Calculated properties

When ordered YGa₀.₅Al₀.₅ [P4/mmm] is calculated with DFT-r2SCAN, the cell volume per atom is 23 Å^3/atom. When intermetallic Ti₂NbRhAl₄ [Pmmm] is calculated with DFT-PBEsol (remark: without LO-TO splitting), the maximum zone-center phonon frequency (no LO-TO splitting) is 366 cm-1. We ran DFT-r2SCAN on intermetallic MnReAl₁₀ [Imm2] and found that its mass per unit volume is 4.908 g/cm3, its mean nearest-neighbour (NN) spacing is 2.630 Å, its unit-cell parameter a is 8.126 Å, its lattice constant b is 9.070 Å, its unit cell dimension c is 4.691 Å and its mean Mn–neighbor distance (12 nearest neighbors) is 2.693 Å. When Cd₂S₄SeZn₃ [Imm2] is calculated with Stillinger-Weber (force field), the compression modulus is 73 GPa. When MoCo [P4/mmm] (-2% biaxial strain in the (001) plane) is calculated with TPSS, the density of states within about 0.2 eV of the Fermi energy is 0.597 states/eV per atom, the mean magnitude of the group velocity on the Fermi surface is 5.852 10⁵ m/s, the strain energy Es is 16.54 meV atom⁻¹ and the half-trace of the in-plane stress tensor (compression negative) is -10.54 GPa. When titanium silver telluride (Ti₆AgTe₂) [P6̄2m] is calculated with PET-OMAD-S (machine-learned potential), the compression modulus is 122 GPa. When yttrium aluminum tungsten oxide (YAlWO₆) [P312] is calculated with LAK, the CBM effective mass is 1.25 m_0. We ran DFT-r2SCAN on α-ThSi2-type Ge₂La and found that its cell volume per atom is 24 Å^3/atom. We ran r2SCAN+rVV10 on GeSeSnTe [Pmc2₁] (remark: without LO-TO splitting) and found that its maximum zone-center phonon frequency (no LO-TO splitting) is 201 cm-1. We ran DFT (LDA) on cesium yttrium oxide (CsYO₂) [R3̄m] and found that its cell volume per atom is 17 Å^3/atom. When BaAuAgSn2 [F222] is calculated with HISS+SOC, the theoretical band gap is 0.0 eV. We ran DFT-HSE06 on zirconium manganese cobalt germanide (ZrMnCoGe) [F4̄3m] (biaxially strained by -1.5% in the (001) plane) and found that its cell volume per atom is 13 Å^3/atom. We ran DFT-HSE06 on lutetium zirconium indium oxide (Lu₂ZrInO) [P4/mmm] (at the lattice parameters of Y₂ZrInO) and found that its theoretical band gap is 0.0 eV. We ran DFT-HSE06 on Cd3Zn2Se2Te3 [R3m] (+1.5% biaxial strain in the (0001) plane, other dimensions held) (remark: without LO-TO splitting) and found that its maximum zone-center phonon frequency (no LO-TO splitting) is 211 cm-1. When Se₂Si [Ibam] is calculated with rVV10 (remark: doubtful: it relaxed to a cell whose proportions differ from the given one's by over 8%), the cell volume per atom is 28 Å^3/atom. Experiment gives Se2Si (Ibam) a volume of 28.28 Å³/atom (diffraction). We ran DFT-PBEsol on intermetallic Pd₂NiIn₄ [R3̄m] and found that its lowest zone-center optical phonon frequency (negative if imaginary) is 74.09 cm-1.